Hf2IrN2 [No. 164] was studied in DFT (r2SCAN), where its enthalpy of formation equals -1.10 eV/atom. The (110) surface plane of cubic antiperovskite Ca3SnO was studied in DFT (r2SCAN), where its adsorption energy of the undissociated NH3 molecule with the r²SCAN meta-GGA equals -0.80 eV. Within DFT (r2SCAN), the (110) surface plane of Ba2Ti11O24 [No. 2] is found to have a surface energy σ of 0.72 J/m². PbY2Te4 [No. 62] was studied in hybrid DFT (HSE06), where its calculated bandgap energy equals 1.78 eV. Within DFT (r2SCAN), Ca11Fe2N10 [Cm] is found to have a shear modulus of 30 GPa and an elastic modulus of 78 GPa. Sr3Ge2O7 [No. 14] was studied in r2SCAN+rVV10, where its bulk modulus K equals 77 GPa. In experiments on MgAl2O4 (Fd-3m), the volume is 9.42 Å³/atom (diffraction). Within DFT (r2SCAN), magnesium aluminum oxide spinel is found to have a mean atomic volume of 9.4 A^3/atom. t-lanthanum orthovanadate (species: H2) was studied in DFT (r2SCAN), where its energy liberated on incorporation of H2 equals 0.00 eV per molecule and its gravimetric H2 uptake in the first step equals 0.00 %. Cu4O3 [I41/amd] was studied in DFT (r2SCAN), where its enthalpy of formation equals -0.65 eV/atom. Within DFT (r2SCAN), the (213) surface plane of MgTaIr2 [No. 139] is found to have a surface energy σ of 2.31 J/m². The (010) surface plane of BaRh2Si9 [No. 15] was studied in DFT (r2SCAN) (remark: may be polar), where its surface energy σ equals 1.25 J/m². A Sc self-interstitial in ScGa3N4 [No. 8] was studied in a hydrogen-like model (on r2SCAN's band mass) (remark: a hydrogen-like estimate), where its donor ionization energy equals 0.03 eV.